DFT results

chalcopyrite GaAgTe2 was studied in r2SCAN+rVV10, where its cohesive energy equals 3.10 eV per atom. In experiments on it, the cohesive energy is 2.81 eV per atom (heat of atomization).
Bi2Cs3Br9 (P-3m1) was studied in vdW-DF2, where its formation energy equals -1.32 eV/atom.
Ir2S3 (Pbcn) was studied in hybrid DFT (HSE06), where its computed least direct gap equals 1.86 eV.
delta-TiH2 (Fm-3m) was studied in revPBE+D3, where its net magnetic moment equals 0.00 μB/atom.
Within vdW-DF-cx, MgBaF4 (Cmc21) is found to have a lattice constant a of 4.130 Å, a lattice constant b of 14.571 Å and a lattice constant c of 5.831 Å. In experiments on it, a = 4.129, b = 14.513, c = 5.818 Å (295 K, powder X-ray diffraction, on the paper's own axes).
Within BLYP, AlNb4C3 MAX phase is found to have a volume of 13.5 Å³/atom.
HoPO4 (I41/amd) was studied in revPBE+D3, where its formation energy equals -3.01 eV/atom. In the lab, it shows a formation enthalpy of -1972 kJ/mol (powder, 298.15 K, oxide-melt solution calorimetry).
Within r2SCAN+rVV10, Ti5BaO11 (P21/c) is found to have a volume of 11.7 Å³/atom. Experimentally, it has a volume of 11.77 Å³/atom (diffraction).
Fe2P-type Pd2Ge was studied in RPBE, where its volume equals 15.8 Å³/atom.
double perovskite TiMgLa2O6 was studied in HSE06+D3, where its volume equals 11.8 Å³/atom. In the lab, it shows a volume of 12.10 Å³/atom (diffraction).
SnVRh2 (I4/mmm) was studied in DFT (LDA), where its net magnetic moment equals 0.27 μB/atom.
cubic SrF2 (Fm-3m) was studied in vdW-DF3-opt2, where its longitudinal speed of sound equals 5.27 km/s, its transverse speed of sound equals 2.84 km/s and its Debye temperature equals 373 K. Experiment gives SrF2 (Fm-3m) a longitudinal speed of sound of 5.228 km/s (260 K, Hill average of single-crystal elastic constants), a transverse speed of sound of 2.84 km/s (fluorite, polycrystal) and a Debye temperature of 380 K (from elastic constants, ultrasonic elastic constants at low temperature).